1. BaTiF6 (Fm-3m): DFT-LDA E_form -3.98 eV/atom
2. PbPtS2Se2 (Imm2, no. 44): r2SCAN meta-GGA E_form -0.30 eV/atom
3. ordered Ta2Ga0.5In0.5C (P-6m2, no. 187): r2SCAN+D3(BJ)-ATM+SOC E_form -0.56 eV/atom
4. ZrTaTi2Si4 (Pm, no. 6): r2SCAN meta-GGA E_form -0.75 eV/atom
5. zinc-blende SiGe (F-43m): DFT (PBEsol) E_form 0.02 eV/atom
6. AgIn (Amm2, no. 38): DFT-LDA (remark: doubtful: it includes the strain energy of another functional's geometry) E_form 0.02 eV/atom
7. ordered Cs2S0.5Se0.5 (R-3m, no. 166): DFT-LDA (remark: doubtful: it includes the strain energy of another functional's geometry) E_form -1.16 eV/atom
8. lanthanum niobate (LaNbO4) (I41/a, no. 88): SevenNet-0 (machine-learned potential) E_form -3.14 eV/atom
9. platinum monogermanide (PtGe) (R-3m, no. 166): optB88-vdW (remark: doubtful: it includes the strain energy of another functional's geometry) E_form -0.29 eV/atom; vs experimental value: PtGe (Pnma): formation enthalpy -91 kJ/mol (by direct synthesis calorimetry)
10. Sc2Te2S (C2/c, no. 15): LAK (remark: doubtful: it includes the strain energy of another functional's geometry) E_form -1.48 eV/atom
11. Mg2NiCu (Fm-3m, no. 225): PET-OMat-S (machine-learned potential) E_form -0.12 eV/atom
12. W2IrCo (P4/mmm, no. 123): PET-OMat-S (machine-learned potential) E_form -0.09 eV/atom
13. InB4PSb3As (P1, no. 1): DFT (PBEsol) E_form 0.27 eV/atom
14. Pd9MgZn2 (P-3m1): HSE06 hybrid DFT E_form -0.47 eV/atom
15. SiBiS3 (P-31m): DFT-LDA E_form -0.55 eV/atom
16. Ba2CuO4 (I4/mmm, no. 139): WC E_form -2.01 eV/atom
17. 2H-AuAlO2: DFT (PBEsol) E_form -1.94 eV/atom
18. In2GaBi3 (Cm, no. 8): PET-OMAD-S (machine-learned potential) E_form 0.04 eV/atom
19. GeNb3C3Sn (R3m): PET-OMAD-S (machine-learned potential) E_form 0.40 eV/atom
20. NbNi6Ga (P-6m2): vdW-DF-cx (remark: doubtful: it includes the strain energy of another functional's geometry) E_form -0.26 eV/atom
21. K2SnH6 (P-3m1, no. 164): r2SCAN meta-GGA E_form -0.06 eV/atom
22. Sc2HfCu2 (P-3m1): TM E_form 0.05 eV/atom
23. HfTaWMo (Pm, no. 6): TM (remark: doubtful: it includes the strain energy of another functional's geometry) E_form 0.03 eV/atom
24. BaSn2O3 (Imma, no. 74): HSE06 hybrid DFT E_form -1.80 eV/atom